Computed values

crystal	symmetry	system	theory	calculated band gap [eV]	observed
Al3PAs2	Imm2	-	rSCAN	1.8	-
monoclinic ordered Mg<sub>0.75</sub>Hg<sub>0.25</sub>O	Cm, monoclinic	-	r²SCAN	1.0	-
GaGe2SbTe5	P3m1	-	rVV10	0.0	-
stannite ZnCu<sub>2</sub>GeS<sub>4</sub>	-	-	HSEsol	1.6	band gap 2.25 eV (stannite, 300 K, direct)
tetragonal VO	I-4m2, tetragonal	cell parameters taken from FeO	DFT-LDA	0.0	-
delafossite AgAlO2	R-3m	-1.2% uniaxial strain along [0001]	PBE+D3	1.7	unstrained AgAlO2 (3-layer polytype, R-3m): band gap 3.2 eV (powder, diffuse reflectance)
rhombohedral MoSnCu<sub>2</sub>Se<sub>6</sub>	R3, rhombohedral	cell parameters taken from Cu<sub>2</sub>SnMoS<sub>6</sub>	GGA-PBE	0.0	-
tetragonal Sn<sub>2</sub>PbBaO<sub>6</sub>	P4/mmm, tetragonal	cell parameters taken from BaPbTi<sub>2</sub>O<sub>6</sub>	r²SCAN	3.1	-
Pd3Ni3GeSi2	P-6	-	rSCAN	0.0	-
SnGe	F-43m	at 4 GPa	revPBE+SOC	0.0	-
orthorhombic RuGe<sub>2</sub>	Cmce, orthorhombic	-	DFT-LDA	0.0	-
berlinite (AlPO<sub>4</sub>)	-	+1.6% (0001) biaxial strain	GLLB-SC	9.8	unstrained AlPO4 (phase not stated): optical gap 8.1 eV